PtCu2Al [P4/mmm] by DFT (r2SCAN) → volume 13.0 Å³/atom
zinc silicate [#121] by rigid-ion Morse (force field) → volume 12.3 Å³/atom [measured: Zn2SiO4 (R-3): volume 12.46 Å³/atom (diffraction)]
ordered MgS0.6Se0.2Te0.2 [#44] by DFT (r2SCAN) → volume 25.3 Å³/atom
BaAu2PbTe4 [I222] by hybrid DFT (HSE06) → volume 35.7 Å³/atom
cadmium orthosilicate [#122] by DFT-PBEsol → volume 13.7 Å³/atom
CaPd2Ti [#123] by MACE-MPA-0 (machine-learned potential) → volume 18.8 Å³/atom
BiMg2P3Si2 [#5] by PET-OMat-S (machine-learned potential) → volume 23.7 Å³/atom
strontium metaniobate [#12] by DFT-PBEsol → volume 14.5 Å³/atom [measured: SrNb2O6 (P21/c): volume 13.18 Å³/atom (diffraction)]
SiO2 [I41/amd] by DFT (r2SCAN) → volume 8.5 Å³/atom [measured: SiO2 (P3221): volume 12.54 Å³/atom (diffraction)]
Fe3ScTaTi [#139] by r2SCAN+rVV10 → volume 13.7 Å³/atom
bridgmanite (magnesium metasilicate) [#62] by MACE-MPA-0 (machine-learned potential) → volume 8.4 Å³/atom [measured: volume 8.14 Å³/atom (298 K, diffraction)]
Cu2CoCrO4 [C2/m] by DFT-PBEsol → volume 10.0 Å³/atom
AlCV2 [#166] by r2SCAN+SOC → volume 12.1 Å³/atom
Mo2NbV [#216] by PET-OMAD-S (machine-learned potential) → volume 15.2 Å³/atom
Ba4Ge3O10 [#139], +1.5% [110] uniaxial strain by PET-MAD-S 1.6+D3(BJ) (machine-learned potential) → volume 13.2 Å³/atom
CrB-type NbB [Cmcm] by OFR2 → volume 11.3 Å³/atom [measured: volume 11.39 Å³/atom (diffraction)]
S4VZr [#10] by HSE06+D3(BJ) → volume 19.1 Å³/atom
tetragonal SiS2 [I-42d] by DFT (LDA) → volume 20.4 Å³/atom [measured: volume 21.34 Å³/atom (diffraction)]
TaNb3C4 [Pm-3m] by DFT-PBEsol → volume 11.0 Å³/atom
HfSeH2 [R3m] by r2SCAN+SOC → volume 11.9 Å³/atom
Si2S3O [C2], +1% biaxial strain in the (010) plane by hybrid DFT (HSE06) → volume 21.2 Å³/atom
Ba2IrZnO6 [Fm-3m], at 6 GPa by AM05+U (remark: not the ground state; doubtful) → volume 12.2 Å³/atom
iridium monoboride [#71] by PET-MAD-S 1.6 (machine-learned potential) → volume 11.0 Å³/atom
Al4In2N3P3 [#156] by DFT (LDA) → volume 16.5 Å³/atom